Simulation summary

HSE06 hybrid DFT gives V3Mo (Immm) (remark: doubtful: it includes the strain energy of another functional's geometry) an E_f of -0.08 eV atom⁻¹.
In experiments on CaF2 (Fm-3m), the exciton binding energy is 1 eV (single crystal, from exciton peak to conduction band bottom, spectra accuracy about 0.6 eV, X-ray emission/quantum yield spectra) and the refractive index is 1.4338 (polycrystal, at 589 nm, 297 K, hot-pressed, 99.998% dense, spectrometer). HSE06+BSE gives CaF₂ (Pnnm, #58) a lowest direct exciton binding energy of 1.766 eV and a refractive index n at 589 nm with electron-hole interaction of 1.522.
MACE-MPA-0 (machine-learned potential) gives LuGeS (P4/nmm, #129) an elastic stiffness constant C44 of 48.21 GPa, a Poisson's ratio νH in the Hill approximation of 0.249, a vL (polycrystal) of 4.534 km s⁻¹, an aggregate shear-wave velocity VS of 2.622 km s⁻¹ and a θD from elastic constants of 322.7 K.
r2SCAN+D3(BJ) predicts that Sb2S2Se (R-3m) (remark: without LO-TO splitting) has an ω_max(Γ) of 282 cm-1.
DFT (PBEsol) gives In₂Al₃P₄Sb (Cm, #8) an E_f of -0.34 eV atom⁻¹.
TASK predicts that BaTiN₂ (I4̄2d, #122) has a directionally averaged hole effective mass (harmonic mean) of 0.661 mₑ.
r2SCAN meta-GGA predicts that SrSn₂Bi (P4/mmm, #123) (remark: doubtful) has a Fermi velocity averaged over the Fermi surface of 6.716 10⁵ m/s.
MACE-MPA-0 (machine-learned potential) gives La₂Co₂AlSi (P4mm, #99) an arithmetic mean of the Voigt and Reuss shear moduli of 24.32 GPa, a modulus of elasticity (Hill average) of 60.60 GPa, an elastic stiffness constant C11 of 106.2 GPa, an elastic stiffness constant C12 of 33.19 GPa, an elastic stiffness constant C13 of 20.68 GPa and an elastic stiffness constant C33 of 40.49 GPa.
As measured, AgAlSe2 (I-42d) has a volume of 23.83 Å³/atom (diffraction). SG4 gives AgAlSe₂ (P4̄m2, #115) a mean atomic volume of 24.0 A^3/atom.
rVV10 gives Hf₃Pt₂SSe₉ (P3m1, #156) a lowest zone-center optical phonon frequency (negative if imaginary) of 12.80 cm-1.
MN15-L gives RuB (P6̄m2, #187) a D(E) averaged from about 0.2 eV below to about 0.2 eV above EF of 0.259 states/eV per atom and a Fermi velocity averaged over the Fermi surface of 7.191 10⁵ m/s.
r2SCAN meta-GGA predicts that Hf₅Pd (P4/mmm, #123) has a lowest zone-center optical phonon frequency (negative if imaginary) of 52.86 cm-1.
r2SCAN+D4 gives CdSiN₂ (I4̄2d, #122) (under an applied pressure of 2 GPa) a mean atomic volume of 11.6 A^3/atom.
DFT (PBEsol) predicts that CaCd3Ru2Zn6 (R3m) has a D(E) averaged from about 0.4 eV below to about 0.4 eV above EF of 0.421 states/eV per atom, an arithmetic mean of the Voigt and Reuss shear moduli of 40.80 GPa, a modulus of elasticity (Hill average) of 108.2 GPa, a highest zone-center phonon frequency of the computed cell of 281.3 cm-1, a mixing energy relative to Ca₂RuZn₃ and Cd₂RuZn₃ in the R3̄m structure of -22.33 meV per atom and a Poisson's ratio νH in the Hill approximation of 0.327.
r2SCAN meta-GGA predicts that Sr₂YAgSe₄ (P2/m, #10) (under an applied pressure of 2 GPa) has a calculated direct band gap of 1.527 eV.
DFT (PBEsol) predicts that MgCdZr₂Zn₂ (Imma, #74) has a vL (polycrystal) of 4.476 km s⁻¹, an aggregate shear-wave velocity VS of 2.452 km s⁻¹ and a θD from elastic constants of 306.0 K.